OFR2 gives elemental manganese (Im-3m, no. 229) a ΔH<sub>f</sub> of 0.1 eV/atom. When Mn (β, P4332) is measured, the formation enthalpy is 2 kJ/mol, or 0.021 eV/atom (298 K).

r2SCAN+U predicts that Cu<sub>11</sub>Mn<sub>13</sub>O<sub>32</sub> (C2/m, no. 12) has a ΔH<sub>f</sub> of -1.5 eV/atom.

HSE gives AgMg<sub>2</sub>InS<sub>4</sub> (Cm, no. 8) a ΔH<sub>f</sub> of -1.0 eV/atom.

GGA-PBEsol predicts that discandium carbide (P-3m1, no. 164) has a ΔH<sub>f</sub> of -0.5 eV/atom.

r²SCAN gives TiV<sub>6</sub>Cr (Pm-3, no. 200) a ΔH<sub>f</sub> of 0.1 eV/atom.

r2SCAN+rVV10 gives half-Heusler VRuSb (F-43m, no. 216) a ΔH<sub>f</sub> of -0.3 eV/atom.

r²SCAN predicts that Fe<sub>7</sub>Ge<sub>4</sub> (Cmcm, no. 63) has a ΔH<sub>f</sub> of 0.0 eV/atom.

r2SCAN+rVV10 predicts that InGaS3 (Cmc21) has a ΔH<sub>f</sub> of -0.8 eV/atom.

r²SCAN predicts that Zr<sub>5</sub>O<sub>2</sub> (C2/m, no. 12) has a ΔH<sub>f</sub> of -1.7 eV/atom.

r2SCAN+rVV10 gives Be<sub>2</sub>Sn<sub>2</sub>AsP<sub>3</sub> (C2, no. 5) a ΔH<sub>f</sub> of -0.3 eV/atom.

r2SCAN+rVV10 predicts that Sn<sub>4</sub>As<sub>3</sub> (R-3m, no. 166) has a ΔH<sub>f</sub> of -0.1 eV/atom.

r²SCAN gives rutile GeO2 (P42/mnm) a ΔH<sub>f</sub> of -1.8 eV/atom. In experiments on it, the formation enthalpy is -580.1 kJ/mol, or -2.004 eV/atom (298.15 K).

HSE gives Zn<sub>2</sub>ZrO<sub>4</sub> (P4<sub>3</sub>22, no. 95) a ΔH<sub>f</sub> of -2.3 eV/atom.

r²SCAN gives Hf<sub>3</sub>As<sub>2</sub> (Pnma, no. 62) a ΔH<sub>f</sub> of -1.0 eV/atom.

r²SCAN gives Ba<sub>4</sub>Nb<sub>2</sub>O<sub>9</sub> (P-3c1, no. 165) a ΔH<sub>f</sub> of -3.1 eV/atom.

r2SCAN+U predicts that KCrV<sub>2</sub>O<sub>7</sub> (P2/c, no. 13) has a ΔH<sub>f</sub> of -2.4 eV/atom.